Simulation summary

## TlCdInI2Br4 (space group C2)
optB88-vdW results
V/N: 36.6 A^3/atom

## chalcopyrite ZnSiN₂, at 2.5 GPa
SevenNet-0 (machine-learned potential) results
V/N: 10.4 A^3/atom

## SrZnGa₄ (space group P6/mmm)
HSE06 results
V/N: 21.1 A^3/atom

## Co2SbAsS2 (space group P21), +3% uniaxial strain along [001]
HSE06 results
V/N: 15.7 A^3/atom

## ordered In₀.₄Al₀.₆As₀.₆P₀.₄ (space group R3m)
AM05 results
V/N: 24.3 A^3/atom

## Al₃As₂Sb (space group P3m1), +2% biaxial strain in the (0001) plane
PBEsol results
V/N: 25.7 A^3/atom

## B11 TiAu
rMS-RPBEl results
V/N: 16.8 A^3/atom
observed: TiAu (Pm-3m): volume = 17.23 Å³/atom (diffraction)

## Mg2SiO4 (space group I-42d)
rigid-ion Morse (force field) results
V/N: 11.6 A^3/atom
observed: Mg2SiO4 (Pnma): volume = 10.36 Å³/atom (295 K, diffraction)

## BaLaN (space group P4/nmm)
SevenNet-l3i5 (machine-learned potential) results
remark: doubtful: it relaxed to a cell whose proportions differ from the given one's by over 8%
V/N: 33.3 A^3/atom

## Sc₂AsSe (space group R3̄m)
r²SCAN results
V/N: 20.5 A^3/atom

## NiAgAl₂ (space group R3m)
EAM (force field) results
V/N: 15.5 A^3/atom

## HfZrO4 (space group Pmmn)
PET-MAD-S 1.6+D3(BJ) (machine-learned potential) results
V/N: 11.1 A^3/atom

## KNa₂YCl₆ (space group R3)
PET-OMAD-S (machine-learned potential) results
V/N: 27.8 A^3/atom

## TaNb4 (space group I4/m)
BEEF-vdW results
V/N: 18.2 A^3/atom

## ordered In₀.₅Al₀.₅Sb (space group P4̄m2), +1% biaxial strain in the (001) plane
r²SCAN results
V/N: 32.5 A^3/atom

## Si2GeSn (space group Fmm2), +0.5% uniaxial strain along [001]
optB88-vdW results
V/N: 26.3 A^3/atom

## CaLaPd (space group I4mm)
rSCAN results
V/N: 29.9 A^3/atom

## CdGeIn₄O₈ (space group R3m)
rMS-RPBEl results
V/N: 14.4 A^3/atom

## ZnHg₅S₂Te₄ (space group P3m1)
r²SCAN results
V/N: 31.0 A^3/atom

## rhombohedral Al4C3 (space group R-3m)
PBEsol0 results
V/N: 11.3 A^3/atom
observed: volume = 11.42 Å³/atom (diffraction)

## CaCuP (space group P63/mmc)
MS0 results
V/N: 18.6 A^3/atom

## ordered Nb₂CSe₀.₅S₀.₅Te (space group Cm), +1% biaxial strain in the (100) plane
r²SCAN+D3(BJ) results
V/N: 18.2 A^3/atom

## PNbO₄ (space group I4₁/a)
SevenNet-0 (machine-learned potential) results
V/N: 9.9 A^3/atom

## Ag2CuSbTe4 (space group I-42m), +2% uniaxial strain along [100]
r²SCAN results
V/N: 31.4 A^3/atom

## VPd₃ (space group Pm3̄m), +2.4% biaxial strain in the (111) plane
HSE06 results
remark: not the ground state
V/N: 15.4 A^3/atom
observed: unstrained VPd3 (I4/mmm): volume = 14.34 Å³/atom (diffraction)

## ilmenite-type LiNbO₃ (space group R3̄), +1% biaxial strain in the (11-20) plane
PBEsol results
V/N: 11.2 A^3/atom
observed: unstrained LiNbO3 (R-3): volume = 11.26 Å³/atom (diffraction)

## BePb3S4 (space group I-42m)
PET-OMAD-S (machine-learned potential) results
V/N: 28.0 A^3/atom

## TaPtTl (space group F-43m)
MS2 results
V/N: 20.1 A^3/atom

## LiCu2PSe4 (space group I-42m)
r²SCAN+D4+SOC results
V/N: 20.9 A^3/atom

## thortveitite-type Sc₂Ge₂O₇, -1.5% biaxial strain in the (100) plane
PBEsol results
V/N: 12.2 A^3/atom

## Zr₄C₃P (space group Pm3̄m)
HSE06 results
V/N: 14.3 A^3/atom

## HfTa2Cu (space group P4/mmm)
BEEF-vdW results
V/N: 17.8 A^3/atom